Computed values

DFT-PBE run on CsNi2P2 in #139 finished: net magnetic moment μ = 0.00 μB per atom
DFT-r2SCAN run on TiVN2 in P63/mmc, (10-12) surface finished: γ_surf = 1.57 J/m²
DFT-PBE run on AcIr2P in #180 finished: ρ = 13.44 g/cm^3, signed distance to the hull of all other phases (positive above) = -93 meV per atom, cohesive energy = 6.36 eV atom⁻¹, density of states at the Fermi level = 0.26 per eV per atom
DFT-r2SCAN run on BaLaMnH6 in #216 finished: atomic volume = 12.1 Å³/atom
r2SCAN+rVV10 run on RbZr4N5 in P63mc finished: ΔE_f = -1.73 eV atom⁻¹
DFT-HSE06 run on LiSbO2 in #15 finished: calculated smallest valence-to-conduction band separation at the same k-point = 3.00 eV
DFT-r2SCAN run on GdNi4Au in #216 finished: maximum on-site magnetic moment = 7.10 μ_B, saturation magnetization = 0.77 T, absolute DOS spin polarization at E_F = 74 %
DFT-PBE run on LaAl2Ge2 in #164 finished: ΔE_f = -0.47 eV atom⁻¹
DFT-r2SCAN run on RaSrNi2Si2 in C2221 finished: calculated VBM–CBM gap = 0.00 eV
DFT-r2SCAN run on CaY2Pd in #62 finished: atomic volume = 29.1 Å³/atom
an optimally tuned hybrid (PBE-based, with a spin-orbit correction) run on Y2TiSnO7 in #74 finished: calculated difference between the minimum direct gap and the fundamental gap with the optimally tuned hybrid functional = 0.22 eV
Our DFT code (PBEsol) run on Si: silicon with 2 Cu and 1 H added, and 1 Si removed, in charge state +1, structure d64868 finished: net change in energy since the start = -0.49 eV
DFT-r2SCAN run on LaRh3Be in #221 finished: ρ = 9.45 g/cm^3, signed distance to the hull of all other phases (positive above) = 151 meV per atom, cohesive energy = 5.35 eV atom⁻¹, density of states at the Fermi level = 0.88 per eV per atom
r2SCAN+rVV10 run on cesium azide (021) in #12 finished: γ_surf = 0.30 J/m²
DFT-r2SCAN run on CaAuPb (011) in #59 finished: γ_surf = 0.75 J/m²
PBE in a virtual crystal run on W-6Os (ε_glide = −0.6%, ε_normal = +1%) (remark: counted from the easy core) finished: energy of the hard-core configuration = 124 meV per b
Quantum ESPRESSO (PBE, charged gate) run on H|Si2|CH3 at +0.7% strain with 12×10¹² holes per cm² finished: gate bias (V_G) = -1.23 V, t_CET = 1.72 nm
DFT-r2SCAN run on LaNi2Bi2 in #129 finished: ρ = 10.16 g/cm^3, signed distance to the hull of all other phases (positive above) = 99 meV per atom, cohesive energy = 3.98 eV atom⁻¹, density of states at the Fermi level = 0.42 per eV per atom
DFT-r2SCAN run on CsCl-type ScRu finished: atomic volume = 16.3 Å³/atom [lab value: volume 16.43 Å³/atom (diffraction)]
r2SCAN+rVV10 run on LaLuSe3 (001) in #63 finished: γ_surf = 0.86 J/m²
r2SCAN+rVV10 run on KCaSb in #129 finished: net magnetic moment μ = 0.00 μB per atom
DFT-r2SCAN run on Er3Pt4 in #148 finished: ΔE_f = -1.38 eV atom⁻¹
r2SCAN+U run on PbV2O7 in #148 finished: atomic volume = 17.6 Å³/atom
DFT-r2SCAN run on Mo2TcC3 in #189 finished: atomic volume = 10.2 Å³/atom
r2SCAN+rVV10 run on rubidium hexafluoroantimonate in #148 finished: ρ = 4.35 g/cm^3, signed distance to the hull of all other phases (positive above) = -271 meV per atom, cohesive energy = 3.95 eV atom⁻¹
DFT-r2SCAN run on Pt3Sn in I4/mmm, (114) surface finished: γ_surf = 1.21 J/m²
DFT-r2SCAN run on TbNi2Si2 in I4/mmm, (105) surface, no spin finished: γ_surf = 1.78 J/m²
G₀W₀@r2SCAN run on NaGe2N3 in Cc, start: r²SCAN finished: smallest vertical quasi-particle gap at the G₀W₀ level with an r²SCAN reference = 3.36 eV, energy difference between the lowest direct and fundamental quasiparticle gaps (G₀W₀, r²SCAN starting point) = 0.00 eV
DFT-r2SCAN run on Gd3Ni2B2N3 in I4/mmm finished: ρ = 8.73 g/cm^3, signed distance to the hull of all other phases (positive above) = -3 meV per atom, cohesive energy = 6.09 eV atom⁻¹, density of states at the Fermi level = 0.28 per eV per atom
DFT-PBE run on LaAuSi in #194 finished: ΔE_f = -0.86 eV atom⁻¹
DFT-r2SCAN run on GdNi5 in #191 finished: atomic volume = 13.3 Å³/atom [lab value: volume 13.76 Å³/atom (diffraction)]
r2SCAN+rVV10 run on Cs2Zn5O6 (001) in #115 finished: ionization energy = 4.00 eV